Pd5AuIn2 (I4/mmm); r²SCAN; electron-phonon resistivity at 300 K 9.1 μΩ·cm
Al$_{3}$BN$_{2}$P$_{2}$ (P$\bar{4}$m2, tetragonal), +0.8% (001) biaxial strain; PET-OMat-S+D3(BJ) (machine-learned potential); volume 12.8 Å^3/atom
GaAu (I4$_{1}$/amd, tetragonal); WC; calculated E$_{gap}$ 0.00 eV; vs experiment: GaAu (B31, Pnma): band gap = 0 eV (a metal, no gap)
Al$_{2}$Ni$_{5}$Co (I4/mmm, tetragonal); r²SCAN+rVV10; net spin moment 0.37 μB/atom
ZrSi2CGe2 (Imm2); PBEsol; lowest Γ-point phonon frequency excluding acoustic modes (imaginary reported as negative) 41.11 cm^-1
Ta3RuCN3 (Pm); r²SCAN; density of states within about 0.2 eV of the Fermi energy 0.147 states/eV per atom
ZnCaLiF$_{6}$ (P312, trigonal); revTPSS (remark: doubtful: it includes the strain energy of another functional's geometry); formation energy from the elements -2.66 eV per atom
LiAlSe2 (I-42d); evGW@r²SCAN; calculated smallest direct gap 4.886 eV; vs experiment: LiAlSe2 (Pna21): band gap = 3.6 eV (powder, optical band gap)
AlIn$_{2}$ScN$_{4}$ (I$\bar{4}$, tetragonal); PBEsol; long-wavelength refractive index n$_{∞}$ averaged over polarisation directions 2.563
Zr$_{2}$HfS$_{4}$Se$_{2}$ (P$\bar{3}$m1, trigonal); r²SCAN+D3(BJ); cell parameter a 3.694 Å; c-axis lattice parameter 17.91 Å; density 5.078 g/cm3; mean NN distance 2.583 Å
IrKCs$_{2}$H$_{6}$ (Fm$\bar{3}$m, cubic); DD-RSH-CAM; calculated smallest direct gap 5.835 eV
Ag2CdSnS2Se2 (C2); HISS; volume 26.1 Å^3/atom
Pt$_{6}$VTiSc$_{4}$ (C2/m, monoclinic); r²SCAN (remark: without LO-TO splitting); ω$_{max}$(Γ) 291 cm^-1
AgZnAsO$_{4}$ (Cmcm, orthorhombic); MS-B86bl (remark: doubtful: it includes the strain energy of another functional's geometry); formation energy from the elements -0.87 eV per atom
RbBaAs (P4/nmm); PBEsol; K$_{0}$ 18 GPa
Sb$_{3}$P (P$\bar{1}$, triclinic); r²SCAN-L (remark: doubtful: it includes the strain energy of another functional's geometry); formation energy from the elements 0.08 eV per atom
ScLaS$_{2}$ (P4/mmm, tetragonal); r²SCAN+SOC; density of states within about 0.4 eV of the Fermi energy 0.644 states/eV per atom; ΔH$_{mix}$ relative to ScS (Fm$\bar{3}$m) and LaS (Fm$\bar{3}$m) 183.0 meV/atom
PbMgP$_{2}$O$_{8}$ (C2/m, monoclinic); PBEsol; polycrystalline shear wave velocity 3.231 km s⁻¹; Debye temperature (elastic) 464.8 K
Al$_{2}$Pd$_{2}$VTa (P$\bar{4}$m2, tetragonal); MACE-MPA-0 (machine-learned potential); K$_{0}$ 115 GPa
inverse Heusler CoMn$_{2}$Si; PET-OMat-S (machine-learned potential) (remark: without LO-TO splitting); ω$_{max}$(Γ) 327 cm^-1
BiSnIn$_{5}$Sb$_{2}$Te (P1, triclinic); r²SCANh (remark: doubtful: it includes the strain energy of another functional's geometry); ΔH$_{mix}$ relative to In$_{5}$SnSb$_{3}$Te (P1) and In$_{5}$SnBi$_{3}$Te (P1) 2.381 meV/atom
Pd$_{2}$Cl$_{5}$F$_{3}$ (Cm, monoclinic), -2.4% (001) biaxial strain; r²SCAN; ΔE vs. the undeformed cell 5.359 meV/atom; mean biaxial stress (tension positive) -1.899 GPa
AlInPBi (Pmm2, orthorhombic); r²SCAN+SOC; volume 28.5 Å^3/atom
Co$_{3}$Si (Pm$\bar{3}$m, cubic), -0.75% (111) biaxial strain; PBEsol+DMFT; long-time d-shell moment in the paramagnet (maximum over sites) 0.450 Bohr magnetons; maximum equal-time d-shell moment 1.488 Bohr magnetons; quasi-particle mass in units of the bare band mass 1.789